DFT results

SbTeI [C2/m] / revPBE (remark: it relaxed far from the starting structure) / calculated E_g: 1.05 eV [experiment: SbTeI (phase not stated): optical gap 1.25 eV (along c, light polarised E parallel to c)]
ZnO, on the r2SCAN+rVV10 structure / r²SCAN (remark: of the electrons alone, at long wavelengths) / refractive index n: 2.09 / birefringence: 0.0144 [experiment: refractive index 2.004 (zincite, at 589 nm, single value), size of the birefringence 0.016 (zincite, at 589 nm, natural crystal, 99.63% ZnO)]
AlNb4C3 MAX phase / AM05 / shear modulus (isotropic average): 158 GPa / isotropic modulus of elasticity E: 385 GPa / Poisson's ratio of a randomly oriented polycrystal: 0.222 / elastic constant C11: 454 GPa / elastic constant C12: 132 GPa / elastic constant C13: 138 GPa [experiment: shear modulus 127 GPa (413 MAX phase), Young's modulus 306 GPa, Poisson's ratio 0.2 (413 MAX phase)]
pyrite-type RhSe2 / LDA / calculated E_g: 0.00 eV [experiment: RhSe2 (phase not stated): optical gap 0.6 eV (298 K)]
CrOCl [Pmmn] / vdW-DF3-opt2, Reuss's bound, as under hydrostatic pressure / B_0: 30 GPa [experiment: bulk modulus 29 GPa (orthorhombic FeOCl-type layered ambient phase, single crystal, single-crystal x-ray diffraction in diamond anvil cell)]
Li2Pt3B [P4332] / PBE / cell parameter a: 6.831 angstrom [experiment: a = 6.755 Å]
hcp Cd / HSE06 / shear modulus (isotropic average): 25.7 GPa / isotropic modulus of elasticity E: 65.6 GPa / Poisson's ratio of a randomly oriented polycrystal: 0.275 / elastic constant C11: 110 GPa / elastic constant C12: 37.5 GPa / elastic constant C13: 32.5 GPa [experiment: shear modulus 24 GPa (polycrystal, 298 K), Young's modulus 62.3 GPa (hexagonal close-packed), Poisson's ratio 0.3 (hexagonal, polycrystal), C11 121 GPa (hexagonal, single crystal, 293 K, ultrasonic), C12 41 GPa (hcp (Mg type), single crystal), C13 40.6 GPa (hcp, single crystal)]
CdSb-type ZnSb / SCAN / mean atomic volume: 23.9 A^3/atom [experiment: volume 24.41 Å³/atom (diffraction)]
Co2TiGa [Fm-3m] / MS2 / mean atomic volume: 12.3 A^3/atom [experiment: volume 12.47 Å³/atom (diffraction)]
Ag2RbSbS4 [P3_221] / PBE+D3 / formation enthalpy: -0.39 eV/atom
GdB6 [Pm-3m] / PBE / cell parameter a: 4.114 angstrom [experiment: a = 4.13 Å (CaB6 type (D21))]
Au2Nb [P6/mmm], on the r2SCAN structure / RPA / cohesive energy per atom: 4.67 eV/atom